First-principles data

hafnium carbide Hf6C (P-31m, #162)
functional: hybrid DFT (HSE06)
cell volume per atom: 20.4 A^3/atom

iron palladium platinum boride Fe4PdPtB4 (P4/m, #83), ferromagnetic (001) sheets with alternating magnetization
functional: HISS
remark: doubtful: it includes the strain energy of another functional's geometry
energy relative to the ferromagnetically initialized state: -51.30 meV per Fe atom

cobalt platinum palladium silicide CoPtPd6Si8 (Pm, #6)
functional: MACE-MPA-0 (machine-learned potential)
ΔE_f: -0.56 eV atom⁻¹

Al2Si2O7 (Fd-3m), on the lattice of Sc2Si2O7
functional: PET-OMat-S (machine-learned potential)
remark: without LO-TO splitting
highest-frequency Γ mode without LO–TO splitting: 839 1/cm

L12 Co3Pt
functional: MEAM (force field)
cell volume per atom: 12.6 A^3/atom

Bi4S4Si (Cc, #9)
functional: DFT (r2SCAN)
first-shell ⟨d⟩ at the Bi site: 3.247 Å

calcium tantalum oxide CaTa7O9 (P4/mmm, #123)
functional: MACE-MPA-0 (machine-learned potential)
remark: without LO-TO splitting
highest-frequency Γ mode without LO–TO splitting: 591 1/cm

HfSn3S6Se2 (P3m1), -3% biaxial strain in the (10-10) plane
functional: HSE06+D3
cell volume per atom: 23.0 A^3/atom

MoPt3Cu2 intermetallic (P4/mmm, #123), biaxially strained by -1% in the (001) plane
functional: DFT-PBEsol
energy relative to the unstrained structure: 2.899 meV atom⁻¹
mean biaxial stress (tension positive): -3.292 GPa

Li2CaAg2Bi2 (R-3m)
functional: PET-OMAD-S (machine-learned potential)
softest optical mode frequency at q = 0 (negative if unstable): 36.80 1/cm

brownmillerite Al2Ca2O5, P = 2 GPa
functional: SevenNet-0 (machine-learned potential)
cell volume per atom: 11.5 A^3/atom

TaRuPd4 intermetallic (F-43m, #216)
functional: DFT (r2SCAN)
mass density: 12.57 g/cm3
average nearest-neighbor distance: 2.691 Å
lattice parameter a: 7.204 Å
average nearest-neighbor distance at the 6-coordinate Pd site: 2.547 Å

PtCu intermetallic (Pm-3m, #221)
functional: DFT (LDA)
electronic DOS in a window of about ±0.2 eV centered on the Fermi energy: 1.266 states/eV per atom
⟨v_F⟩: 2.938 10⁵ m/s

Ba2LaRuO6 (R-3), +3% uniaxial strain along [0001]
functional: DFT (r2SCAN)
magnetization M: 0.30 μB per atom

CH7N7O4 (Pc, #7), biaxially strained by -1% in the (001) plane
functional: rVV10
cell volume per atom: 9.0 A^3/atom
experiment: unstrained CH7N7O4 (Pc): volume = 9.59 Å³/atom (293 K, diffraction)

ZrPtS4 (P2/m), +1% biaxial strain in the (100) plane
functional: rev-vdW-DF2
CBM effective mass: 0.43 m0

Nb5Ta intermetallic (P-62m, #189)
functional: PET-OMAD-S (machine-learned potential)
cell volume per atom: 18.1 A^3/atom

SrCu4Sn2 intermetallic (I4/mcm, #140), biaxially strained by +2.4% in the (001) plane
functional: DFT (LDA)
electronic DOS in a window of about ±0.4 eV centered on the Fermi energy: 0.320 states/eV per atom

rubidium magnesium lithium telluride RbMgLiTe2 (I-4m2, #119)
functional: DFT-PBEsol
ΔE_f: -1.02 eV atom⁻¹

Mg2CoAl intermetallic (P63/mmc, #194), at the lattice parameters of Mg2PtAl
functional: DFT-PBEsol
compression modulus: 58 GPa

vanadium ruthenium cobalt silicide VRuCoSi3 (Pmm2, #25)
functional: DFT-PBEsol
cell volume per atom: 13.9 A^3/atom

Ba5Zn6 intermetallic (P-6m2, #187)
functional: TPSS
electronic DOS in a window of about ±0.4 eV centered on the Fermi energy: 0.858 states/eV per atom

C8H2I4O4 (C2/m, #12)
functional: HSEsol
calculated bandgap: 3.33 eV

Hg2Mg3Te5 (R3m)
functional: WC
cell volume per atom: 34.3 A^3/atom